DFT results

LAK gives orthorhombic ordered Si₂.₅Ge₀.₅C₂ (space group Imm2, orthorhombic) (+2% [100] uniaxial strain) a DOS within ~0.2 eV of E_F of 0.072 states/eV per atom.

r2SCAN meta-GGA predicts that SiTe2 (space group I4/mcm) has a DOS within ~0.2 eV of E_F of 0.265 states/eV per atom.

MACE-MPA-0 (machine-learned potential) gives monoclinic ordered MgYRh₂Sn₀.₅Si₁.₅ (space group C2/m, monoclinic) a cell volume per atom of 17.9 Å³/atom.

PET-MAD-S 1.6 (machine-learned potential) predicts that hexagonal RbCuSe (space group P6₃/mmc, hexagonal) has a Hill shear modulus of 23.54 GPa, an E_VRH of 58.27 GPa, an elastic stiffness c11 of 89.45 GPa, an elastic stiffness c12 of 28.80 GPa, an elastic stiffness c13 of 15.41 GPa and an elastic stiffness c33 of 51.54 GPa.

mBEEF gives orthorhombic BaAg₂ZnSn (space group Imm2, orthorhombic) (remark: doubtful: it includes the strain energy of another functional's geometry) a formation energy of -0.37 eV/atom.

r2SCAN meta-GGA predicts that hexagonal PdS (space group P6₃/mmc, hexagonal) has a lowest zone-center optical phonon frequency (negative if imaginary) of 85.97 cm-1.

rVV10 gives C32H34N2O2Se2 (space group P-1) (remark: doubtful) an electron band mass of 2.99 mₑ.

DFT-LDA predicts that tetragonal Cu₂NF (space group I4₁/amd, tetragonal) (remark: doubtful: it includes the strain energy of another functional's geometry) has a formation energy of -0.22 eV/atom.

DFT (PBEsol) gives rhombohedral In₃Al₄P₄Bi₃ (space group R3m, rhombohedral) (using the In₃Al₄P₄Sb₃ cell parameters) a DOS within ~0.4 eV of E_F of 0.248 states/eV per atom.

r2SCAN meta-GGA predicts that Mn2Ti3GaS8 (space group R-3m) (remark: not the ground state; doubtful) has a Hill shear modulus of 31.42 GPa, an E_VRH of 83.62 GPa, an elastic stiffness c11 of 122.7 GPa, an elastic stiffness c12 of 51.95 GPa, an elastic stiffness c13 of 61.06 GPa and an elastic stiffness c33 of 154.6 GPa.

EAM (force field) gives Mo6Pt7 (space group R-3m) (remark: without LO-TO splitting) an ω_max(Γ) of 291 cm-1.

rVV10 gives triclinic C₅H₉NO₃S (space group P1, triclinic) (at 1.5 GPa) (remark: without LO-TO splitting) an ω_max(Γ) of 3339 cm-1. Experiment gives C5H9NO3S (P1) at ambient pressure a highest zone-centre phonon of 3390 cm⁻¹ (FTIR).

PET-OMat-S (machine-learned potential) gives orthorhombic Nb₂Mo₅Co (space group Pmmm, orthorhombic) a bulk modulus B_0 of 215 GPa.

PET-OMat-S (machine-learned potential) predicts that Fe2Ru9Zn (space group P4/mmm) has a Hill shear modulus of 116.6 GPa, an E_VRH of 299.4 GPa, an elastic stiffness c11 of 337.6 GPa, an elastic stiffness c12 of 173.3 GPa, an elastic stiffness c13 of 177.8 GPa and an elastic stiffness c33 of 343.0 GPa.

r2SCAN+D3(BJ) predicts that Bi4Sb2Se9 (space group Cm) has a cell volume per atom of 28.4 Å³/atom.

MACE-MPA-0 (machine-learned potential) predicts that orthorhombic ScRhPb (space group Pnma, orthorhombic) (remark: without LO-TO splitting) has an ω_max(Γ) of 210 cm-1.